First-principles data

Ni2GaO4 (space group Pmma, orthorhombic); r²SCAN; mean atomic volume 10 A^3/atom
B2AsP (space group R3m, rhombohedral), (01-15) surface; r2SCAN+rVV10 (remark: may be polar); specific surface energy 2.2 J/m2
hexagonal diamond silicon; r2SCAN, at 300 K with vibrations; V(300 K) from r2SCAN with phonon contributions 20.28 A^3/atom [experiment: Si (Fd-3m): volume 20.02 Å³/atom (300 K, diffraction)]
NaAlSi3As2 (space group R3m, rhombohedral); r²SCAN; computed energy gap 0.7 eV